{"compound": "BaCoSO", "space_group": "P21/m", "method": "r²SCAN", "magnetic moment [μB per atom]": 0.00}
{"compound": "ZrO2", "space_group": "Pca21", "system": "-1% biaxial strain in the (010) plane", "lab value": "unstrained ZrO2 (Pca21): volume = 11.28 Å³/atom (diffraction)", "method": "GGA-PBEsol", "mean atomic volume [Å3/atom]": 11.1}
{"compound": "LiAgGa₂Te₄", "space_group": "I4̄", "system": "+3.6% uniaxial strain along [110]", "method": "HSE", "remark": "without LO-TO splitting", "ω_max(Γ) [cm-1]": 300}
{"compound": "rhenium monosilicide (ReSi)", "space_group": "P2₁3", "lab value": "a = 4.774 Å (FeSi type), density = 13.077 g/cm³ (X-ray)", "method": "r²SCAN", "cell length a [angstrom]": 4.769, "density [g/cc]": 13.12, "average nearest-neighbour interatomic distance [angstrom]": 2.393}
{"compound": "Cu₂IrAg", "space_group": "Pmmm", "system": "on the lattice of Ru2IrAg", "method": "r²SCAN", "average nearest-neighbour interatomic distance [angstrom]": 2.590, "average Cu-site bond length (12 nearest neighbors) [angstrom]": 2.746}
{"compound": "Cu₂CdSnSe₃Te", "space_group": "Cm", "system": "-0.5% biaxial strain in the (010) plane", "method": "r²SCAN", "calculated E_gap [eV]": 0.00}
{"compound": "TaVCo₆", "space_group": "Cmmm", "method": "r²SCAN", "remark": "doubtful", "mean atomic volume [Å3/atom]": 11.7}
{"compound": "RbNaCdF₆", "space_group": "P312", "method": "LDA", "remark": "doubtful: it relaxed to a cell whose proportions differ from the given one's by over 8%; without LO-TO splitting", "ω_max(Γ) [cm-1]": 472}